| Formula | Space group | System | Functional | Remark | Atomic volume [Å^3/atom] | measured |
|---|---|---|---|---|---|---|
| TaSi2 | P6/mmm | - | PET-OMAD-S (machine-learned potential) | - | 14.5 | TaSi2 (P6422): volume 14.47 Å³/atom (diffraction) |
| In2ScAlN4 | Cm | +2% uniaxial strain along [100] | r2SCAN+rVV10 | - | 13.9 | - |
| monoclinic indium gallium nitride (InGa2N3) | #8 | (001) biaxial strain, ε = -3% | PET-OMat-S (machine-learned potential) | - | 12.6 | - |
| cubic Cu-Co-Sn compound Cu2CoSn | #225 | pressure: 2 GPa | DFT (PBEsol) | - | 13.1 | - |
| trigonal CSi5 | #156 | - | DFT (PBE) | - | 17.0 | - |
| monoclinic ordered CdS0.5Se0.25Te0.25 | #8 | - | DFT (PBEsol) | - | 27.6 | - |
| hexagonal SiO2 | #182 | (0001) biaxial strain, ε = +2.4% | Tersoff (force field) | - | 17.0 | unstrained SiO2 (P3121): volume 12.56 Å³/atom (diffraction) |
| rhombohedral ScBiAlInO6 | #146 | - | SevenNet-0 (machine-learned potential) | - | 13.6 | - |
| MgZn2O3 | Imm2 | -0.8% biaxial strain in the (001) plane | DFT-LDA | - | 11.4 | - |
| trigonal niobium sulfide (NbS2) | #164 | - | optB88-vdW | - | 19.5 | - |
| monoclinic Ge3Hf3N8 | #6 | - | DFT (PBE) | - | 14.7 | - |
| orthorhombic ordered Si0.5Ge0.5O2 | #65 | - | DFT (PBE) | - | 8.8 | - |
| tetragonal ordered PbZr0.5Ti0.5O3 | #99 | - | PET-MAD-S 1.6 (machine-learned potential) | - | 13.6 | - |
| CuPt-ordered GaP0.5As0.5 | #160 | +0.8% strain applied along the [0001] axis | GFN1-xTB (tight binding) | - | 23.3 | - |
| SnBi2Se2S | Imm2 | +1% uniaxial strain along [010] | PET-OMat-S (machine-learned potential) | - | 27.4 | - |
| tetragonal cerium iron silicide (CeFeSi) | #129 | - | DFT (PBEsol) | - | 17.5 | - |
| 4H-SiC | #186 | +1% strain applied along the [0001] axis | GFN1-xTB (tight binding) | - | 11.4 | unstrained SiC (R3m): volume 10.33 Å³/atom (diffraction) |
| monoclinic cadmium mercury telluride (CdHg2Te3) | #5 | - | DFT-LDA | - | 29.1 | - |
| trigonal Se | - | - | DFT-LDA | doubtful: it relaxed to a cell whose proportions differ from the given one's by over 8% | 22.9 | volume 27.10 Å³/atom (diffraction) |
| hexagonal close-packed Mo | - | pressure: 6 GPa | SevenNet-0 (machine-learned potential) | - | 15.7 | Mo (Im-3m) at ambient pressure: volume 15.59 Å³/atom (diffraction) |
| monoclinic PaOBr3 | #12 | - | rVV10 | - | 29.0 | volume 27.98 Å³/atom (diffraction) |
| TaW2N3 | R32 | - | rSCAN | - | 10.3 | - |
| BaAl4 | I4/mmm | - | DFT (PBE) | - | 23.8 | - |
| orthorhombic SrH2 | - | (001) biaxial strain, ε = -2.4% | WC | - | 13.8 | unstrained SrH2 (Pnma): volume 14.93 Å³/atom (293 K, diffraction) |
| antiperovskite Sr3PbO | - | - | CHGNet 0.3.0 (machine-learned potential) | - | 28.4 | volume 27.32 Å³/atom (diffraction) |
| trigonal Co-Al compound CoAl2 | #164 | - | DFT (PBEsol) | - | 13.4 | - |
| orthorhombic ordered NbW0.5Mo0.5Se4 | #25 | (010) biaxial strain, ε = +0.5% | GFN1-xTB (tight binding) | - | 18.7 | - |
| rhombohedral TiSiC2 | #160 | - | MACE-MPA-0 (machine-learned potential) | - | 11.8 | - |
| YSc2InN4 | I-4m2 | -2% uniaxial strain along [110] | DFT-LDA | - | 11.9 | - |
| γ-TiCu | - | - | DFT (r2SCAN) | - | 14.2 | volume 14.22 Å³/atom (diffraction) |
| trigonal ScGe2SbSe5 | #156 | - | rev-vdW-DF2 | - | 24.0 | - |
| orthorhombic Nb-Pt compound NbPt2 | #71 | - | DFT (PBEsol) | - | 15.5 | volume 15.60 Å³/atom (diffraction) |